First-principles data

PdPt [Pmmn] / r²SCAN / polycrystalline shear wave velocity 1.786 km/s / Debye temperature from elastic constants 243.2 K
Ga5FeHf [P4/mmm], uniaxial strain ∥ [100]: -3.6% / HSE06 / electronic DOS in a window of about ±0.2 eV centered on the Fermi energy 0.236 states/eV per atom / E(ε) − E(0) 13.52 meV per atom / uniaxial stress σ (positive in tension) -7.908 GPa
PdPtFe2 [Cmmm] / PBEsol (remark: without LO-TO splitting) / highest optical phonon frequency at Γ 263 cm-1
LiICl2 [P63/mmc] / r²SCAN (remark: doubtful) / mean electronic dielectric constant ε_∞ 3.663 / zero-frequency electronic refractive index (directional average) 1.914
Hg2Cd2Se3Te [P3m1] / PBEsol (remark: without LO-TO splitting) / highest optical phonon frequency at Γ 187 cm-1
Al4Ni5Sc [P4/mmm] / optB88-vdW / electronic DOS in a window of about ±0.2 eV centered on the Fermi energy 0.509 states/eV per atom
Al3GaP2Sb2 [P-4m2], ε = +2% along [001], all other strain components zero / PBEsol (remark: without LO-TO splitting) / highest optical phonon frequency at Γ 393 cm-1
CuAg5 [P4/mmm] / PET-OMAD-S (machine-learned potential) / heat of formation 0.04 eV/atom
In2MgTe4 [P-42m] / BLYP / Debye temperature from elastic constants 156.5 K
scheelite VScO4 / HSEsol / mean atomic volume 10.1 Å3/atom; vs experimental value: VScO4 (I41/amd): volume 11.79 Å³/atom (296 K, diffraction)
V2Ir3In [P4/mmm] / mBEEF / mean atomic volume 14.3 Å3/atom
ScAuAg [I4mm], +1% uniaxial strain along [110] / HSE06 / lowest zone-center optical phonon frequency (negative if imaginary) 104.8 cm-1
CdTlNaTe2 [C2/m] / r²SCAN / calculated energy band gap 1.39 eV
Ga2C [P63/mmc] / HSE12+SOC (remark: doubtful) / calculated smallest direct gap 2.488 eV
TlYGeCl6 [P312], in the unit cell of YTlGeBr6 / r²SCAN+SOC / calculated energy band gap 3.88 eV
TaSnSbO6 [C2] / HSEsol (remark: doubtful: it includes the strain energy of another functional's geometry) / energy of mixing ΔE_mix (reference states: SnSb2O6 and SnTa2O6, both in space group C2/c) -15.33 meV per atom
AlHg2CuS4 [I-4] / PET-OMAD-S (machine-learned potential) / mean atomic volume 21.3 Å3/atom
Al2CaTe4 [I422] / PET-OMAD-S (machine-learned potential) / shear modulus (VRH average) 15.75 GPa / isotropic Young's modulus in the Voigt–Reuss–Hill (VRH) scheme 39.95 GPa / c11 36.51 GPa / c12 25.01 GPa / c13 15.51 GPa / c33 80.95 GPa
MoRh6Ga [P4/mmm] / PET-OMAD-S (machine-learned potential) / mean atomic volume 13.7 Å3/atom
In2Au3AgY2 [P-4m2] / HSE06 / electronic DOS in a window of about ±0.4 eV centered on the Fermi energy 0.326 states/eV per atom / highest phonon frequency at q = 0 for the cell used in the calculation 169.5 cm-1 / energy of mixing ΔE_mix (reference states: YAg2In and YAu2In, both in space group Fm-3m) -6.505 meV per atom
InBa2O3F [P4/nmm], (001) in-plane biaxial strain of +2% / PBEsol (remark: without LO-TO splitting) / highest optical phonon frequency at Γ 567 cm-1
ScInSe2 [R-3m] / r²SCAN (remark: without LO-TO splitting) / highest optical phonon frequency at Γ 269 cm-1
Al2Ca2Se5 [Ima2] / r²SCAN / density 3.976 g/cc / average nearest-neighbor distance 2.534 Å / lattice parameter along the a axis 17.48 Å / unit-cell parameter b 7.298 Å / c-axis lattice parameter 6.929 Å / first-shell ⟨d⟩ at the Se site 2.484 Å
VLaNaO4 [P4/nmm], uniaxial strain ∥ [001]: -0.75% / HSE12 (remark: not the ground state) / mean atomic volume 12.7 Å3/atom
MoN [P63/mmc], (11-20) in-plane biaxial strain of +1.2% / SevenNet-0 (machine-learned potential) / lowest zone-center optical phonon frequency (negative if imaginary) 80.66 cm-1
SnCoFeMn [Pmmm], in the unit cell of MnCoRuSn / HSE06 (remark: doubtful) / lowest zone-center optical phonon frequency (negative if imaginary) 50.85 cm-1
RhIrNb2 [P4/mmm] / r²SCAN / ρ_0λ within the basal plane 5.778 10⁻¹⁶ Ω m² / ρ × λ parallel to the c axis 8.837 10⁻¹⁶ Ω m²
Al5N2P2As [R3m] / HSE06 / mean atomic volume 16.5 Å3/atom
W3NbTi2N6 [R3] / HSE06 / electronic DOS in a window of about ±0.4 eV centered on the Fermi energy 0.269 states/eV per atom
SnGeSiN4 [Imma] / r²SCAN / mean atomic volume 10.4 Å3/atom
C6H4ClNO2 [P1], under 4 GPa pressure / r²SCAN+D3(BJ) / lattice parameter along the a axis 3.365 Å / unit-cell parameter b 6.523 Å / c-axis lattice parameter 6.669 Å / density 2.037 g/cc / average nearest-neighbor distance 1.206 Å / smallest first-neighbour distance of nitrogen 1.325 Å; vs experimental value: C6H4ClNO2 (P1): a = 3.678, b = 6.937, c = 7.037 Å (single crystal, 90 K, single-crystal X-ray diffraction, on the paper's own axes)
SnPb4Te5 [R-3m] / LDA / calculated smallest direct gap 0.407 eV; vs experimental value: Pb0.8Sn0.2Te (alloy, Fm-3m): band gap 0.21 eV (300 K, p-type, electrolyte contact, near-surface region, capacitance-voltage extrapolation)